Calculated properties

With PBEsol, we obtain for FeMn3Ti4 (I4/mmm) (ε_[001] = +1.6%, uniaxial) an atomic volume of 12.7 A^3/atom.
With r2SCAN-L, we obtain for B6Hf2Ta (P6/mmm) an atomic volume of 9.6 A^3/atom.
Calculations on IrNbO6Pb2 (Fm-3m) with PBEsol yield an atomic volume of 12.7 A^3/atom.
Calculations on Ti4VSn3 (I4/mmm) with r²SCAN yield an atomic volume of 18.2 A^3/atom.
With PET-OMat-S (machine-learned potential), we obtain for MgO5V2 (Cmcm) (ε_[001] = -1.2%, uniaxial) an atomic volume of 13.2 A^3/atom.
With PET-OMat-S (machine-learned potential), we obtain for Cd2HgSe2Te (Cm) an atomic volume of 32.3 A^3/atom.
Calculations on Cl4Cu2Mg (Fmm2) with PBEsol yield an atomic volume of 21.5 A^3/atom.
With LDA, we obtain for FeIr2 (P-3m1) (parallel spins) an atomic volume of 12.8 A^3/atom.
With MACE-MPA-0 (machine-learned potential), we obtain for Mn3Fe4Co (P2/m) an atomic volume of 11.4 A^3/atom.
With r²SCAN, we obtain for AlFe5 (C2/m) (ferromagnetically ordered) (remark: doubtful) an atomic volume of 12.0 A^3/atom.
With PBEsol+D3(BJ), we obtain for Xe (P63/mmc) (at 2 GPa) an atomic volume of 42.4 A^3/atom.
As measured, unstrained Bi2S3 (Pnma) has a volume of 25.35 Å³/atom (diffraction). With r²SCAN, we obtain for Bi2S3 (Pccn) (+0.8% (001) biaxial strain) an atomic volume of 29.7 A^3/atom.
With r2SCAN+D3(BJ), we obtain for ZrV2SnSe8 (P-3m1) (spins ferromagnetic) an atomic volume of 23.0 A^3/atom.
With MACE-MPA-0 (machine-learned potential), we obtain for BaO6V4 (P4/mmm) an atomic volume of 12.7 A^3/atom.
With PBEsol, we obtain for Au2B (Pnnm) (under an applied pressure of 4 GPa) an atomic volume of 14.7 A^3/atom.
Experimentally, BaLi2O4Si (P63cm) has a volume of 12.55 Å³/atom (298 K, diffraction). Calculations on BaLi2O4Si (I-42m) with PBEsol+D3(BJ) yield an atomic volume of 11.9 A^3/atom.